First-principles data

* AuTlI4 (space group C2/m), at 1 GPa: hybrid DFT (HSE06) calculated electronic band gap 1.02 eV
* MgMo2O8Pb (space group I-4, no. 82): hybrid DFT (HSE06) calculated electronic band gap 3.24 eV
* AgS8Sc5 (space group F-43m, no. 216), -0.5% biaxial strain in the (111) plane: revPBE0 calculated electronic band gap 3.18 eV
* As2BiSb (space group R3m, no. 160): hybrid DFT (HSE06) calculated electronic band gap 0.00 eV
* Ruddlesden-Popper Ba2ZrO4 (space group I4/mmm): HSEsol calculated electronic band gap 4.53 eV
* HgLaPb (space group P63mc, no. 186): HISS calculated electronic band gap 0.00 eV
* O3TiV (space group R3c, no. 161): DFT (r2SCAN) (remark: not the ground state; doubtful: the gap is so narrow that the bands may be crossed or inverted) calculated electronic band gap 0.10 eV
* CdF4Pb (space group P4/mmm, no. 123), at 15 GPa: DFT (r2SCAN) calculated electronic band gap 3.68 eV
* UCo2 (space group Fd-3m): DFT (r2SCAN) calculated electronic band gap 0.00 eV; vs expt.: band gap 0 eV (a metal, no gap)
* AuCu3 (space group P4/nmm, no. 129): DFT (PBEsol) calculated electronic band gap 0.00 eV; vs expt.: AuCu3 (phase not stated): band gap 0 eV (metallic, no gap)
* Mn2N (space group P42/mnm): DFT (PBEsol) calculated electronic band gap 0.00 eV
* Mo2N4Na8O3S (space group P1, no. 1): sX-LDA calculated electronic band gap 2.89 eV
* As2CsKPb2 (space group P3m1, no. 156): HSEsol calculated electronic band gap 0.67 eV
* CSi (space group P-4m2, no. 115): M06-SX calculated electronic band gap 0.00 eV; vs expt.: CSi (4H, P63mc): band gap 3.27 eV
* Ga3Y5 (space group P63/mcm, no. 193): DFT (r2SCAN) calculated electronic band gap 0.00 eV
* hexagonal Al4C4Si, -1% uniaxial strain along [0001]: hybrid DFT (HSE06) calculated electronic band gap 1.97 eV; vs expt.: unstrained Al4C4Si (hexagonal wurtzite-type Al4C4Si, P63mc): band gap 2.5 eV (phase modulated spectroscopic ellipsometry)
* MoVS3Se (space group Pm): rVV10 calculated electronic band gap 0.00 eV
* AlO3Si (space group P-31m, no. 162): QSGW calculated electronic band gap 9.02 eV
* LiCu3ZrTe4 (space group P-43m), +3.6% shear strain between [001] and [110]: HSE03 calculated electronic band gap 1.96 eV
* Cu4LiPt7 (space group Pmm2, no. 25): rVV10 calculated electronic band gap 0.00 eV
* HfPt2S8Sn (space group P2/m, no. 10): r2SCANh calculated electronic band gap 1.56 eV
* Al2BaBi2O7 (space group R32, no. 155), -2% uniaxial strain along [0001]: DFT (r2SCAN) calculated electronic band gap 3.77 eV
* CKN (space group R3m, no. 160): DFT (LDA) calculated electronic band gap 4.44 eV
* Ga2In4SSe5 (space group P3m1, no. 156), -1.2% uniaxial strain along [1-100]: TASK calculated electronic band gap 1.75 eV
* As2Br2SSe (space group Pm, no. 6): DD-r2SCANH calculated electronic band gap 1.85 eV
* GaSSbZn (space group R3m, no. 160): DFT (PBEsol) calculated electronic band gap 0.00 eV
* ScGe3O6H3 (space group R3m), at 3 GPa: PBE0 calculated electronic band gap 3.54 eV
* Ca2Ga2O5 (space group Ima2, no. 46), +1.2% uniaxial strain along [010]: HSEsol calculated electronic band gap 3.77 eV
* Sc4IrNi2Zn (space group R-3m), -1.5% uniaxial strain along [1-100]: BEEF-vdW calculated electronic band gap 0.00 eV
* Cu2O4ScY (space group P-3m1, no. 164): B3PW91 calculated electronic band gap 4.16 eV
* Ca3O6W (space group P21/c, no. 14), at 3 GPa: hybrid DFT (HSE06) calculated electronic band gap 4.76 eV; vs expt.: Ca3O6W (P21/c) at ambient pressure: band gap 3.6 eV (powder, diffuse reflectance)
* PbSnO3 (space group Fd-3m): rev-vdW-DF2 calculated electronic band gap 0.00 eV; vs expt.: band gap 2.8 eV (powder, UV-vis diffuse reflectance)